Computed values

r2SCAN+rVV10 gives GeSiS3 (space group P1, #1) a theoretical band gap of 1.99 eV.
r2SCAN+rVV10 gives Sc2IrTe6 (space group P-3m1, #164) a theoretical band gap of 0.00 eV.
DFT (r2SCAN) gives CaNi48Rh15 (space group P-6m2) a theoretical band gap of 0.00 eV.
hybrid DFT (HSE06) gives Cd2ZnSe3 (space group Imm2, #44) a theoretical band gap of 1.71 eV. In the lab, Cd2ZnSe3 (alloy, P63mc) shows a band gap of 1.99 eV (295 K, photoluminescence).
hybrid DFT (HSE06) predicts that SnO2 (space group Pbca, #61) has a theoretical band gap of 3.06 eV. Experimentally, SnO2 (phase not stated) has a band gap of 3.5 eV (approximate value, undoped n-type).
DD-r2SCANH with spin-orbit coupling predicts that Ga2Te3 (space group Cc, #9) has a theoretical band gap of 1.24 eV. As measured, Ga2Te3 (F-43m) has a band gap of 1.1 eV (298 K).
DFT (r2SCAN) predicts that Y2MgPdO6 (space group P2_1/c, #14) has a theoretical band gap of 2.14 eV.
an optimally tuned hybrid with spin-orbit coupling gives LaBi2CuO4Br2 (space group I-4m2, #119) a theoretical band gap of 2.00 eV.
DFT (r2SCAN) gives FeHfN2 (space group P3m1) a theoretical band gap of 0.00 eV.
GW (G0W0 from r2SCAN) predicts that BaAu2SnSe4 (space group C222_1, #20) (start: r²SCAN) has a theoretical band gap of 1.79 eV.
hybrid DFT (HSE06) gives Bi2Ge3O9 (space group P63/m) a theoretical band gap of 4.48 eV.
HSE06+D3 gives CuAu4Sb4P8F47 (space group P1, #1) a theoretical band gap of 3.37 eV.
DFT (r2SCAN) gives Sr3PbAl2Sb2O12 (space group P-4m2) a theoretical band gap of 3.09 eV.
hybrid DFT (HSE06) predicts that Ag2ZnO2 (space group P41212) has a theoretical band gap of 1.29 eV.
DD-RSH-CAM with spin-orbit coupling predicts that Ga2S3 (space group Imm2) has a theoretical band gap of 3.14 eV. In the lab, Ga2S3 (α) shows a band gap of 3.42 eV (77 K, transmission and reflectivity).
r2SCAN+rVV10 predicts that CaTe (space group P6_3/mmc, #194) has a theoretical band gap of 2.27 eV. As measured, CaTe (Fm-3m) has an optical gap of 4.1 eV.
hybrid DFT (HSE06) predicts that Si2O3S (space group C2/m, #12) has a theoretical band gap of 6.11 eV.
hybrid DFT (HSE06) gives MgRuAl2 (space group Fm-3m, #225) a theoretical band gap of 0.00 eV.
hybrid DFT (HSE06) gives Na3SeF (space group P4/mbm) a theoretical band gap of 3.29 eV.
HSE06 with spin-orbit coupling gives ScSbSe3 (space group R3m, #160) a theoretical band gap of 0.99 eV.
hybrid DFT (HSE06) predicts that Na3AsTe3 (space group P213) has a theoretical band gap of 1.99 eV.
hybrid DFT (HSE06) gives Li3Ga3N4 (space group R3m) a theoretical band gap of 2.92 eV.
hybrid DFT (HSE06) gives ZnAlP3 (space group Pnn2) a theoretical band gap of 1.87 eV.
hybrid DFT (HSE06) gives KB4CN3 (space group Cmcm) a theoretical band gap of 2.61 eV.